Computed values

crystal; space group; system; theory; remark; volume [Å3/atom]; experiment
Cs2HgS2O6; R-3m; -; BLYP; -; 19.2; -
SnGe2SiO8; Imm2; at 12 GPa; rigid-ion Morse (force field); -; 9.4; -
B20 cobalt monogermanide; -; -; PBE; -; 12.4; -
CdI2-type tin(IV) selenide; -; -; revPBE+D3(BJ); -; 24.7; volume = 25.73 Å³/atom (diffraction)
NASICON-type RbSn2P3O12; -; -0.8% uniaxial strain along [0001]; PET-MAD-S 1.6 (machine-learned potential); -; 13.4; unstrained RbSn2P3O12 (R-3): volume = 13.39 Å³/atom (293 K, diffraction)
InGaSe2; P-6m2; -; LDA; -; 26.0; -
In2GaN3; Cmc21; -; PBEsol; -; 14.0; -
In2SbCl; P-6m2; -; LDA; -; 28.6; -
HfNi2Si2; I4/mmm; -; PBEsol; -; 13.2; -
CoNiB2; Amm2; -3% biaxial strain in the (001) plane; PBEsol; -; 7.4; -
portlandite (CaH2O2); -; +1.5% biaxial strain in the (0001) plane; PET-OMat-S+D3(BJ) (machine-learned potential); -; 10.8; unstrained CaH2O2 (P-3m1): volume = 10.96 Å³/atom (298 K, diffraction)
thortveitite-type indium digermanate; C2/m; +0.5% uniaxial strain along [001]; PBE+D3(BJ); -; 13.4; unstrained In2Ge2O7 (C2/m): volume = 12.54 Å³/atom (diffraction)
SrSnBi2; I4/mmm; +1.6% uniaxial strain along [110]; PBEsol; -; 30.3; -
CdHgBe2S4; P3m1; +1.5% uniaxial strain along [0001]; PBEsol; -; 19.3; -
WNbO4; Cmmm; -; MACE-MPA-0 (machine-learned potential); doubtful: it relaxed to a cell whose proportions differ from the given one's by over 8%; 12.6; -
RuFe2Pd; P4/mmm; -2.4% biaxial strain in the (001) plane; PBE; doubtful; 13.5; -
cubic germanium(II) sulfide; Fm-3m; -; PBEsol; -; 19.0; GeS (Pnma): volume = 20.48 Å³/atom (diffraction)
CdNi3O4; Pm-3m; -0.5% uniaxial strain along [111]; PBEsol; -; 9.9; -
gamma-tin(IV) nitride; -; -; PBEsol; -; 13.2; -
BeEu3Pd8; P63/mmc; -; PBE+U; -; 19.1; -
rock-salt sodium fluoride; Fm-3m; -; PBE; -; 12.9; volume = 12.44 Å³/atom (303 K, diffraction)
Ga6AlSb7; Imm2; +0.5% biaxial strain in the (001) plane; PBEsol; -; 28.8; -
YAlO3; Pnma; -2% uniaxial strain along [001]; PET-OMat-S (machine-learned potential); -; 10.3; unstrained YAlO3 (P63/mmc): volume = 12.34 Å³/atom (diffraction)
hafnium zirconate (HfZrO4); Pmmn; -1% biaxial strain in the (001) plane; PET-OMAD-S+D3(BJ) (machine-learned potential); -; 10.6; -